Computed values

1. BaRhSbO6 (space group P312, trigonal): DFT-PBEsol incompressibility 93 GPa
2. CrAl2 (space group Cmcm, orthorhombic): PBEsol+DMFT long-time d-shell moment in the paramagnet (maximum over sites) 1.793 Bohr magnetons, largest instantaneous d-shell magnetic moment 2.599 Bohr magnetons
3. Ti2SnO6 (space group P-31m), (10-10) surface, 13.0 Å film: optPBE-vdW (remark: doubtful: it includes the strain energy of another functional's geometry) surface energy σ 1.77 J/m²
4. Ta2VMo3 (space group P4/mmm, tetragonal), (101) slab, thickness t = 9.0 Å: HISS+SOC mean density of states in a window of roughly ±0.2 eV centred on EF 0.543 states/eV per atom
5. W2MoTe6 (space group P3m1, trigonal), neutral tellurium vacancy (site 6 of 6), 36 atoms/cell: DFT-HSE06 (remark: doubtful: the k-mesh, or the interpolation on it, may be too coarse) calculated ε(lowest unoccupied) − ε(highest occupied) 0.070 eV
6. CaRhPtGa2 (space group P4/nmm), (100) surface, 4.2 Å film: MACE-MPA-0 (machine-learned potential) surface energy σ 1.03 J/m²
7. SrIr2SnSb (space group P4/nmm), (100) surface, 6.6 Å film: DFT-HSE06 mean density of states in a window of roughly ±0.2 eV centred on EF 0.423 states/eV per atom
8. Hf2CoGe2 (space group P4/mbm, tetragonal), (100) slab, thickness t = 9.3 Å: MACE-MPA-0 (machine-learned potential) surface energy σ 1.83 J/m²
9. Y2RhGa3 (space group P63/mmc, hexagonal), (10-10) slab, thickness t = 4.7 Å: DFT-r2SCAN calculated VBM–CBM gap 0.00 eV
10. CdHg2Te3 (space group F222, orthorhombic), (110) slab, thickness t = 7.5 Å: DFT-HSE06 (remark: doubtful: it includes the strain energy of another functional's geometry) surface energy σ -0.04 J/m²
11. TiRhCoSn (space group F-43m), (110) surface, 6.5 Å film: DFT-PBEsol (remark: not the ground state; doubtful) maximum site-projected spin moment 0.000 Bohr magnetons
12. RbLiZnO2 (space group C2/m), In substituting for Zn, 1 in 6: r2SCAN+D4 energy of substitution 1.64 eV
13. Pd3In7 (space group Im-3m, cubic), platinum substitutional on palladium, 1 out of 12: r2SCAN+rVV10 mean density of states in a window of roughly ±0.4 eV centred on EF 0.212 states/eV per atom
14. Ti2TaNbO8 (space group Immm, orthorhombic): DFT-PBEsol (remark: doubtful) formation energy -2.90 eV per atom
15. TlCdInBr6 (space group P312, trigonal), (11-20) slab, thickness t = 10.5 Å: DFT-HSE06 calculated Eg (direct) 3.977 eV
16. Nb2O2F3 (space group C2/c), (001) surface, 10.7 Å film: DFT-HSE06 (remark: doubtful: it includes the strain energy of another functional's geometry) surface energy σ 0.80 J/m²
17. NbSe2IBr (space group P-1, triclinic): HSE12s (remark: doubtful) hole effective mass (harmonic mean over directions) 1.330 m0
18. Mn2Ga2S5 (space group P-3m1), neutral H interstitial, 36-atom cell: DFT-HSE06 (remark: not the ground state) calculated largest spacing between adjacent energy levels near the Fermi level 1.075 eV, calculated ε(lowest unoccupied) − ε(highest occupied) 0.000 eV, net spin magnetization integrated over the cell 39 Bohr magnetons, maximum site-projected spin moment 4.503 Bohr magnetons [lab value: undoped Mn2Ga2S5 (P-3m1): band gap = 1.58 eV (powder, diffuse reflectance)]
19. FeAl (space group Imma, orthorhombic), (001) slab, thickness t = 4.1 Å: DFT-r2SCAN (remark: doubtful) vacuum work function 4.35 eV
20. MgScIrNi (space group F-43m), Pt substituting for Ir, 1 in 8: DFT-HSE06 (remark: doubtful: it includes the strain energy of another functional's geometry) energy of substitution -0.71 eV
21. BaUSi2O8 (space group Cmcm, orthorhombic), antimony substitutional on silicon, 1 out of 4: DFT-HSE06 (remark: doubtful) calculated largest spacing between adjacent energy levels near the Fermi level 1.765 eV
22. CsPbAs (space group R3m, rhombohedral), (010) slab, thickness t = 15.3 Å: DFT (LDA) calculated VBM–CBM gap 0.45 eV
23. Hf2TiPt2Ni2As4 (space group Pm, monoclinic), copper substitutional on nickel (9-fold site), 1 out of 6: DFT-HSE06 mean density of states in a window of roughly ±0.4 eV centred on EF 0.241 states/eV per atom
24. Ba3Mg2Zn (space group P4/mmm, tetragonal): vdW-DF2 mean density of states in a window of roughly ±0.2 eV centred on EF 0.927 states/eV per atom